DFT results

B3LYP run on tetragonal KN3 in I4/mcm finished: lattice constant a = 6.211 Å, lattice constant c = 7.241 Å; vs lab value: a = 6.113 Å (diffraction)
B3LYP run on powellite (CaMoO4) finished: lattice constant a = 5.286 Å, lattice constant c = 11.585 Å; vs lab value: a = 5.226, c = 11.43 Å (scheelite, 298 K, X-ray diffraction)
optB86b-vdW run on Sc5Ga3 in P6_3/mcm finished: lattice constant a = 8.043 Å, lattice constant c = 5.885 Å; vs lab value: a = 8.067, c = 6.036 Å (Si3Mn5 type)
rVV10 run on UO2 in Fm-3m finished: lattice constant a = 5.484 Å; vs lab value: a = 5.471 Å (fluorite)
HSE06+D3 run on CsTbCdSe3 in Cmcm finished: lattice constant a = 4.202 Å, lattice constant b = 15.536 Å, lattice constant c = 10.971 Å; vs lab value: a = 4.261, b = 15.832, c = 11.11 Å (153 K, diffraction, on the paper's own axes)
r2SCAN run on zircon TbVO4 finished: lattice constant a = 7.155 Å, lattice constant c = 6.295 Å; vs lab value: a = 7.183, c = 6.331 Å (tetragonal zircon, diffraction)
optB86b-vdW run on LiGaSe2 in Pna2_1 finished: lattice constant a = 6.901 Å, lattice constant b = 8.261 Å, lattice constant c = 6.610 Å; vs lab value: a = 6.832, b = 8.237, c = 6.535 Å (diffraction, on the paper's own axes)
revTPSS run on Pb4(BO3)2(SO4) in P2_1/c finished: lattice constant a = 6.992 Å, lattice constant b = 15.984 Å, lattice constant c = 9.572 Å, cell angle β = 109.08 degrees